| formula | space group | system | experiment | functional | remark | result |
|---|---|---|---|---|---|---|
| CdAs2O6 | P-31m | (11-20) surface, 4.9 Å film | - | PBE | - | E_vac − E_CBM 5.31 eV |
| Zr3CN | R-3, no. 148 | (0001) slab, 21.1 Å thick layer | - | PBE | - | DOS within ~0.2 eV of E_F 0.687 states/eV per atom |
| zinc blende InP | - | - | band gap = 1.42 eV (zincblende, 0 K) | HSE06 | - | computed band gap 1.26 eV |
| In2Ga9GeAs12 | P3m1, no. 156 | intermediate pair | - | PBEsol | - | pair binding energy (negative = bound) 0.120 eV |
| La3Si3Sb | P-6m2 | neutral Si-on-Sb antisite, 28-atom cell | - | LDA | - | avg. 1NN radial relaxation around the defect (+ outward, − inward) -0.275 angstrom; greatest distance moved by any host atom 0.275 angstrom |
| NiAs-type TiS | - | (10-10) slab, 5.6 Å thick layer | - | PBEsol | - | WF 3.97 eV |
| Ti3NbCN3 | R3m | - | - | r²SCAN | - | DOS within ~0.4 eV of E_F 0.378 states/eV per atom |
| MnNiSeTe | P3m1, no. 156 | (11-20) slab, 5.8 Å thick layer | - | PBEsol | - | WF 4.97 eV |
| In2B2As3P | Fmm2, no. 42 | - | - | PBEsol+D3 | - | DOS within ~0.4 eV of E_F 0.098 states/eV per atom |
| In-Sn compound InSn | P4/mmm, no. 123 | (1 1 0) slab, 9.4 Å thick layer | - | MACE-MPA-0 (machine-learned potential) | - | E_surf 0.34 J m-2 |
| Sc3BSn | Pm-3m, no. 221 | - | volume = 19.10 Å³/atom (diffraction) | PBEsol | - | V/N 19.5 Å3/atom |
| zinc blende SiC | - | (1 1 0) slab, 6.2 Å slab, dangling bonds saturated with H | - | PBEsol+D3 | - | IP 5.18 eV |
| BiSbS3 | P2_1/m, no. 11 | 2D form, 3-layer stack | - | optB88-vdW | - | IP 6.19 eV |
| TiNbAlC | P63mc | (11-20) surface, 7.7 Å film | - | PBE | - | WF 3.40 eV |
| FeVSi2 | P21 | (100) surface, 9.1 Å film | - | PBE | doubtful | WF 3.70 eV |
| CoNiB (cobalt nickel boride) | Fmmm, no. 69 | (1 1 0) slab, 7.1 Å thick layer | - | PBEsol | - | total magnetic moment per atom 0.32 μB/atom |
| ReMoS2Se2 | C2/m, no. 12 | 2D form, 2-layer stack | - | optB86b-vdW | - | WF 4.69 eV |
| PtPd3Ge4 | Cmc21 | - | - | PET-OMat-S (machine-learned potential) | - | polycrystalline shear modulus in the Voigt-Reuss-Hill approximation 45.15 GPa; E_Hill 121.1 GPa; maximum phonon frequency at Γ (simulation cell) 231.9 1/cm; polycrystalline Poisson's ratio ν (Hill average) 0.341; longitudinal acoustic velocity (polycrystalline average) 4.321 km/s; isotropic aggregate V_S 2.124 km/s |
| LiAgTa2O6 (lithium silver tantalum oxide) | R3, no. 146 | - | - | MS2 | - | computed largest energy gap near the Fermi level 2.225 eV; computed HOMO-LUMO gap 2.225 eV |
| Zr | Fm-3m, no. 225 | (0 0 1) slab, 11.2 Å thick layer | - | r²SCAN | - | DOS within ~0.2 eV of E_F 1.738 states/eV per atom |
| RuSe2 | Pa-3 | (001) surface, 5.9 Å film | - | HSE06@PBE | - | IP 5.40 eV |
| Sc2InGaO6 | P-3m1 | (10-10) surface, 5.8 Å film | - | PBEsol | - | IP 5.93 eV |
| Mg2Zn3O5 (magnesium zinc oxide) | Imm2, no. 44 | Cu dopant on a Mg site, 1 of 6 replaced | - | r²SCAN | - | cell length a 3.262 angstrom; unit-cell parameter b 16.25 angstrom; lattice parameter c 4.440 angstrom; ⟨d_NN⟩ (dopant site, 4-fold coordination) 1.976 angstrom; change in average atomic volume -0.319 % |
| Cs-Bi compound Cs3Bi | Fm-3m, no. 225 | - | a = 9.31 Å (powder, X-ray diffraction), density = 4.92 g/cm³ (β) | PBE | - | cell length a 9.518 angstrom; calculated density 4.682 g/cm³; average nearest-neighbor distance 4.121 angstrom; avg. distance from Bi to its 8 NNs 4.121 angstrom |
| Pb3SnS4 | P4/mmm | I substituting for S (next to 6 Pb), 6.25% I | - | LDA | - | computed HOMO-LUMO gap 0.000 eV |
| Pt3NiSi4 (platinum nickel silicide) | Pm, no. 6 | Ge dopant on a Si site (next to 2 Ni and 4 Pt), 1 of 16 replaced | - | PBEsol | - | energy of substitution 0.54 eV |
| MgZnO2 (magnesium zinc oxide) | P3m1, no. 156 | neutral vacancy on the Zn sublattice (site 1 of 3), relative to the pure elements, supercell of 36 atoms | - | PBEsol | - | ΔE_f 5.72 eV |
| HfSSe | - | 2D form | - | HSEsol | - | E_vac − E_CBM 5.06 eV |
| B1 PbS | - | (1 1 0) slab, 4.3 Å thick layer | - | r²SCAN | doubtful: it includes the strain energy of another functional's geometry | E_surf 0.24 J m-2 |
| AuZnGa | P31m | Cu substituting for Au (next to 6 Ga and 3 Zn), 1 in 9 | - | r²SCAN | - | energy of substitution 0.22 eV |
| BN | - | C dopant on a N site in a sheet, 1 of 16 replaced | - | r²SCAN | - | cell length a 2.513 angstrom; thickness excluding van der Waals radii 0.000 angstrom; ⟨d_NN⟩ (dopant site, 3-fold coordination) 1.511 angstrom; per-atom area change ΔA/A_0 1.009 % |
| Ga2Al2BP5 | Cm, no. 8 | neutral vacancy on the P sublattice (next to 3 B and 1 Ga), supercell of 30 atoms | - | PBE | - | avg. 1NN radial relaxation around the defect (+ outward, − inward) 0.432 angstrom; greatest distance moved by any host atom 0.661 angstrom |